DFT results

Within HSE12, NbIrCo in P6₃/mmc is found to have a bulk modulus K of 308 GPa.

Mn₃Sn in P6₃/mmc (at 4 GPa) was studied in r2SCAN, where its magnetization M equals 2.70 μ_B/atom.

YAuO₂ in P6₃/mmc ((0001) in-plane biaxial strain of +0.5%) was studied in PBEsol, where its perpendicular strain ε⊥ along the (0001) normal equals -0.341 %.

Experiment gives unstrained ZrTe (P-6m2) a volume of 23.68 Å³/atom (diffraction). WC-type ZrTe (-1.2% [112̄0] uniaxial strain) was studied in PET-OMAD-S (machine-learned potential), where its volume per atom equals 23.3 Å³/atom.

Within r2SCAN, Fe₃Ru₅ in P2/m is found to have a theoretical VBM–CBM gap of 0.00 eV.

InAl₄As₄Sb in I4̄m2 was studied in PBEsol, where its theoretical minimum vertical band gap equals 0.837 eV.

Sr₆Pt₂Au in P3̄1m was studied in PET-MAD-S 1.6 (machine-learned potential), where its bulk modulus K equals 27 GPa.

HfV₂NiSi₄ in Pm was studied in r2SCAN, where its average of the 9 shortest interatomic distances from the V site equals 2.644 angstrom.

Sr₃Fe₃Si₂NbO₁₄ in P321 (120° magnetically ordered state) was studied in HSE06, where its magnetization M equals 0.00 μ_B/atom.

Within r2SCAN, WO₃ in P4̄2₁m (applied [110]–[001] shear of +1.5%) is found to have a mean NN distance of 1.798 angstrom, a minimum distance from O to its nearest neighbors of 1.776 angstrom and a maximum first-shell bond length around oxygen of 2.014 angstrom.

ZrScGa₄ in P6/mmm was studied in PBEsol, where its frequency of the lowest Γ-point optical mode (negative values denote imaginary frequencies) equals 59.74 cm⁻¹.

Within PET-OMat-S (machine-learned potential), URhSi₅ in P4/mmm is found to have a frequency of the lowest Γ-point optical mode (negative values denote imaginary frequencies) of -70.74 cm⁻¹.

USn₂ in Cmmm was studied in HSE06 (remark: doubtful: it includes the strain energy of another functional's geometry), where its heat of formation equals -0.45 eV per atom.

Within r2SCAN, Ga₂TeSe₂ in P1 ((001) in-plane biaxial strain of +1.2%) is found to have a lattice constant a of 6.982 angstrom, a unit-cell edge length b of 7.011 angstrom, a lattice constant c of 6.927 angstrom, a ρ_calc of 5.009 g/cc, a mean NN distance of 2.438 angstrom and a minimum distance from Se to its nearest neighbors of 2.350 angstrom.

Hf₂PtNiSi₂ in R3m was studied in r2SCAN, where its volume per atom equals 17.2 Å³/atom.

Within r2SCAN, Sr₂Pd₃ZnGe₄ in P4̄m2 (+0.5% [001] uniaxial strain) is found to have a lattice constant a of 4.369 angstrom, a lattice constant c of 10.41 angstrom, a ρ_calc of 7.106 g/cc, a mean NN distance of 2.706 angstrom, a minimum distance from Ge to its nearest neighbors of 2.540 angstrom and a maximum first-shell bond length around germanium of 2.575 angstrom.